Computed values

ZrPtSi (F-43m) | GGA-PBE | static dielectric constant: 20
1T-hafnium disulfide (P-3m1), +1% biaxial strain in the (0001) plane, other dimensions held | LDA (remark: without LO-TO splitting) | highest Γ-point phonon frequency: 328 cm⁻¹ [measured: unstrained HfS2 (1T, P-3m1): highest zone-centre phonon 340.2 cm⁻¹ (300 K, Raman scattering)]
rock-salt hafnium nitride | GGA-PBE | electronic density of states near the Fermi level (within about 0.2 eV): 0.312 states/eV per atom | average band velocity magnitude at EF: 10.60 10⁵ m/s
monoclinic Li5TaO5 (C2/m), +1.6% uniaxial strain along [100], other dimensions held | GGA-PBE | energy difference ΔE with respect to the unstrained lattice: 0.996 meV per atom | stress along the uniaxial loading direction (positive for tension): 2.503 GPa